{"formula": "InO3Sc", "sg": "R32, No. 155", "xc": "DFT-r2SCAN", "bulk modulus [GPa]": 184}
{"formula": "Co4Fe2MnNi5", "sg": "Pmmm, No. 47", "case": "+2.4% uniaxial strain along [001]", "xc": "DFT-PBEsol", "remark": "doubtful", "energy relative to the unstrained cell [meV/atom]": 3.020}
{"formula": "Cl8Na2V3", "sg": "R-3m, No. 166", "xc": "DFT-PBEsol", "remark": "not the ground state", "largest spin moment on one atom [μB]": 2.812}
{"formula": "HfGe3Se6S2", "case": "sheet", "xc": "DFT-PBEsol", "density of states within about 0.2 eV of the Fermi level [states/eV per atom]": 0.272}
{"formula": "Al5Co2Cu", "sg": "Pm, No. 6", "xc": "DFT-PBE", "formation energy [eV/atom]": -0.23}
{"formula": "Co2Fe", "sg": "C2/m, No. 12", "case": "+1.5% biaxial strain in the (001) plane", "xc": "DFT-PBEsol", "longest distance from Fe to its first shell of neighbours [Å]": 2.560, "strain normal to the (001) plane [%]": -1.773}
{"formula": "TiVCo2Si2", "sg": "P21/m", "case": "-2% biaxial strain in the (001) plane", "xc": "DFT (LDA)", "energy relative to the unstrained cell [meV/atom]": 11.84, "mean in-plane stress, positive in tension [GPa]": -7.984}
{"formula": "ordered Ga0.5Al0.5N", "sg": "R3m, No. 160", "case": "R3m order with 12% unlike pairs", "xc": "DFT-PBEsol", "energy relative to the R3m order with 38% unlike pairs [meV/atom]": 0.892}
{"formula": "ordered Sn0.25Ge0.375Si0.375", "sg": "P3m1, No. 156", "xc": "DFT-PBE", "volume [Å³/atom]": 25.3}
{"formula": "Ge2Ru6Si", "sg": "P-6, No. 174", "xc": "DFT (LDA)", "volume [Å³/atom]": 13.7}
{"formula": "HfZrTiN3", "sg": "P3m1", "xc": "DFT-r2SCAN", "lattice constant a [Å]": 3.158, "lattice constant c [Å]": 7.693, "density [g/cm³]": 8.989, "mean distance to the nearest neighbour [Å]": 2.204, "shortest distance from N to its first shell of neighbours [Å]": 2.152, "longest distance from N to its first shell of neighbours [Å]": 2.308}
{"formula": "Ba2Cu3O7Y", "sg": "Pmmm, No. 47", "case": "+3% uniaxial strain along [100]", "xc": "DFT-PBEsol", "volume [Å³/atom]": 13.1, "measured": "unstrained Ba2Cu3O7Y (Pmmm): volume = 13.24 Å³/atom (diffraction)"}
{"formula": "CdHgS2", "sg": "P3m1", "case": "+1% uniaxial strain along [11-20]", "xc": "HSE03", "calculated smallest direct gap [eV]": 0.901}
{"formula": "Ge4Si2Ta3", "sg": "C222, No. 21", "case": "+2% uniaxial strain along [001]", "xc": "DFT-r2SCAN", "density of states within about 0.2 eV of the Fermi level [states/eV per atom]": 0.375, "uniaxial stress, positive in tension [GPa]": 7.800}
{"formula": "wurtzite InSb", "sg": "P63mc", "xc": "r²SCAN+D3(BJ)", "elastic Debye temperature [K]": 202.4, "measured": "InSb (zincblende, F-43m): Debye temperature = 208 K (from elastic constants, referred to 0 K)"}
{"formula": "CrEr3Rh2", "sg": "Fd-3m, No. 227", "xc": "DFT-PBE", "volume [Å³/atom]": 20.5}